Calculated properties

1. barium zincate (Cmcm): DFT-r2SCAN bulk modulus 101 GPa
2. C23H18Ag2N12 (P1): r²SCAN+rVV10 bulk modulus 14 GPa
3. CaC6 (P63/mmc): DFT-r2SCAN bulk modulus 170 GPa; vs lab value: CaC6 (rhombohedral, R-3m): bulk modulus 119 GPa (300 K, synchrotron x-ray diffraction in diamond-anvil cell)
4. CuAu8Zn2 (C2/m): DFT-r2SCAN bulk modulus 144 GPa
5. Y6AgAl2 (Immm): DFT-r2SCAN bulk modulus 52 GPa
6. ZrNbCAs (P-3m1): DFT-r2SCAN bulk modulus 192 GPa
7. LaCo2SnSb (P4/nmm): DFT-r2SCAN bulk modulus 103 GPa
8. BaMgRh2 (R-3m): DFT-r2SCAN bulk modulus 64 GPa
9. Ru6GaAl5 (Immm): DFT-r2SCAN bulk modulus 223 GPa
10. FePtCu (Imm2): DFT-r2SCAN bulk modulus 199 GPa
11. CrRh5Ga4 (Pmmm): DFT-r2SCAN bulk modulus 202 GPa
12. YbMnSi (Pnma): DFT-r2SCAN bulk modulus 68 GPa
13. Mg8Rh2Ag (C2/m): DFT-r2SCAN bulk modulus 61 GPa
14. SrCaTi2N4 (P4mm): DFT-r2SCAN bulk modulus 137 GPa
15. In4SnGeSe8 (R3m): r²SCAN+rVV10 bulk modulus 49 GPa
16. NbRuIrZn (F-43m): DFT-r2SCAN bulk modulus 253 GPa